DFT results

Q: What does r²SCAN+rVV10 give for chalcopyrite MgSnP2?
A: The calculated least direct gap is 1.78 eV.

Task: estimate the r²SCAN+U result for Li3CuO3 [P42/mnm].
Answer: net moment 0.0 μB/atom

Task: estimate the r2SCAN meta-GGA result for cubic Hf4MoIr3 [Im-3m].
Answer: volume 17 Å³/atom

Q: What does HSE06+D3 give for rhombohedral PbTiO3 (lead titanate) [R-3]?
A: The volume is 15 Å³/atom.
Experimentally, PbTiO3 (P4mm) has a volume of 12.62 Å³/atom (298 K, diffraction).

Q: What does r2SCAN meta-GGA give for V5C2 [C2/m]?
A: The ratio of the second-greatest to the greatest of the three principal plasma energies is 0.97, the share of sunlight that a flat surface absorbs is 41 %, the transmittance of daylight through a film 10 nm thick is 18 %, the plasmonic quality −ε1/ε2 at 633 nm is 0.00, the reflectance at 633 nm is 57 % and the contrast of the reflectance between polarisations at 633 nm is 2 points.

Q: What does r2SCAN meta-GGA give for Al10Si2O19 [Pm]?
A: The shear modulus is 69 GPa and the Young's modulus is 176 GPa.

Q: What does r2SCAN meta-GGA give for D022-TiGa3?
A: The energy of formation is -0.4 eV/atom.

Task: estimate the r²SCAN with spin-orbit coupling result for monoclinic InGa2As3 [Cc].
Answer: overall share of the valence edge's spins on one axis in r2SCAN 90 %, spin splitting at the conduction edge in r2SCAN 0.000 meV, linear coefficient of the conduction edge's spin splitting in r2SCAN 0.04 eV Å, share of Rashba's pattern in the conduction edge's spins in r2SCAN 0.00 % and valley splitting of the valence edge in r2SCAN 0.000 meV

Task: estimate the MPB, on r²SCAN result for monoclinic PbTi2O5 [C2] (gap: own).
Answer: shortest wavelength at which a waveguide's dispersion is anomalous 734 nm

Q: What does a photodiode's simulation (drift-diffusion, with G0W0's gap, HSE06's carriers and r²SCAN+rVV10's spectrum) give for monoclinic Ag2In2TeS3 [C2] (wavelength: 940, thickness: 600, diameter: 5, bias: 1.2, gap: G0W0, bands: hse06)?
A: The quantum efficiency at 940 nm is 0.00 % and the bandwidth-efficiency product is 0.00 GHz.

Q: What does r²SCAN+rVV10 give for rhombohedral MgHfN2 [R-3m]?
A: The energy of formation is -1.7 eV/atom.

Task: estimate the Boltzmann transport at a constant relaxation time (r²SCAN's bands fitted to HSE06's, with spin-orbit coupling) result for antifluorite magnesium silicide (temperature: 900, bands: hse06).
Answer: Seebeck coefficient without doping at 900 K -28 μV/K

Task: estimate the r2SCAN meta-GGA result for an orthorhombic Y2AlGe2Si(101) slab [Pnma].
Answer: surface energy 0.9 J/m2

Q: What does r2SCAN meta-GGA give for the (10-10) surface of Rb2PtC2 [P-3m1]?
A: The ionization energy is 1.6 eV.

Q: What does r²SCAN+U give for tetragonal BaSrCu2O4 [P4/mmm]?
A: The net moment is 0.0 μB/atom.

Task: estimate the HSE06 hybrid DFT result for rhombohedral CuGePS [R3m].
Answer: calculated least direct gap 0.76 eV

Q: What does r2SCAN meta-GGA give for a tetragonal Zn3BeO4(103) slab [I-42m]?
A: The surface energy is 1.5 J/m2.

Task: estimate the HSE06 hybrid DFT result for tetragonal Rb5AgI4 [I4/mmm].
Answer: calculated least direct gap 2.25 eV

Task: estimate the phonons alone in r²SCAN, at 300 K result for monoclinic Zr6P2O [C2/m].
Answer: mean free path of electrons at 300 K in r2SCAN, with any correction for spin-orbit coupling 3.9 nm and phonon-limited resistivity at 300 K 60.33 μΩ cm

Q: What does r2SCAN meta-GGA give for MgTaRu2 [Fm-3m]?
A: The density is 11.24 g/cm³, the energy above competing phases is 11 meV/atom, the cohesive energy is 5.95 eV/atom and the states at Fermi level is 0.70 per eV per atom.

Task: estimate the r2SCAN meta-GGA result for orthorhombic Mo2CrIr5 [Amm2].
Answer: shear modulus 185 GPa and Young's modulus 464 GPa

Task: estimate the r²SCAN+rVV10 result for tetragonal ZnAs2 (zinc diarsenide) [I4_122].
Answer: density 5.65 g/cm³, energy above competing phases 66 meV/atom and cohesive energy 2.74 eV/atom
As measured, ZnAs2 (orthorhombic) has a density of 5.08 g/cm³.

Q: What does r2SCAN meta-GGA give for orthorhombic Sr3Au4Ge4 [Immm]?
A: The net moment is 0.0 μB/atom.

Task: estimate the r²SCAN+U result for monoclinic ScCrSbO6 [Cc].
Answer: shear modulus 90 GPa and Young's modulus 232 GPa